DFT results

SnSi5 (Imm2), at 1.5 GPa by DFT (PBEsol) → lowest optical phonon at the zone centre (negative if imaginary) 80.13 cm⁻¹
ilmenite-type ZnSiO3 (R-3) by AM05 (remark: doubtful: it includes the strain energy of another functional's geometry) → energy relative to the Ibam structure 62.47 meV/atom
CrAl₅ (No. 182), -0.75% (0001) biaxial strain by DFT (PBE) → lattice constant a 4.793 Å, lattice constant c 8.786 Å, density 3.551 g/cm³, mean distance to the nearest neighbour 2.711 Å, shortest distance from Cr to its first shell of neighbours 2.706 Å, longest distance from Cr to its first shell of neighbours 2.767 Å
MoRe3 (P63/mmc) by MACE-MPA-0 (machine-learned potential) → volume 15.4 Å³/atom
Sn₂Si₆C₅Ge₃ (No. 156) by rev-vdW-DF2 → volume 15.4 Å³/atom
ordered Ga₀.₅Al₀.₅N (No. 156), -2% (0001) biaxial strain by DFT (PBEsol) → lattice constant a 3.083 Å, lattice constant c 5.147 Å, density 4.888 g/cm³, mean distance to the nearest neighbour 1.891 Å, shortest distance from Al to its first shell of neighbours 1.881 Å, longest distance from Al to its first shell of neighbours 1.891 Å
TiTaMoAl (No. 216) by EAM (force field) → volume 17.5 Å³/atom
Li2HgBi (F-43m) by WC → calculated band gap 0.00 eV
ordered ZrS₀.₅Se₁.₅, 2D form by DFT (r2SCAN) → mean distance to the nearest neighbour 2.630 Å, height between the outermost atoms 3.161 Å, lattice constant a 6.546 Å, lattice constant b 7.562 Å, mean distance from the Zr site to its 6 nearest neighbours 2.666 Å
Ag₃Cu₃Sn₂ (No. 6), -1% (100) biaxial strain by MACE-MPA-0 (machine-learned potential) → energy relative to the unstrained cell 0.937 meV/atom, mean in-plane stress, positive in tension -0.877 GPa
AgCuAl₂ (No. 99) by rev-vdW-DF2 → volume 15.3 Å³/atom
PtPdSe2S2 (P21) by DFT (PBE) → calculated smallest direct gap 0.754 eV
Mg₅ZnO₆ (No. 12), -1% (001) biaxial strain by DFT (PBE) → hole mass (harmonic mean over directions) 1.742 m_e, energy relative to the unstrained cell 2.366 meV/atom, mean in-plane stress, positive in tension -3.670 GPa
α-cristobalite SiO2 (P41212) by PBE0@PBE → calculated smallest direct gap 8.197 eV; vs measured: SiO2 (P42/mnm): optical gap = 8.75 eV (single crystal, 290 K, optical absorption threshold)
ordered GaSe₀.₇₅S₀.₂₅ (No. 156), -2% (0001) biaxial strain by PET-OMat-S+D3(BJ) (machine-learned potential) → volume 22.9 Å³/atom
ZrPtS₄, 2D form, in-plane uniaxial ε = +2%, ⊥ shortest lattice translation by GFN1-xTB (tight binding) → calculated smallest direct gap 0.963 eV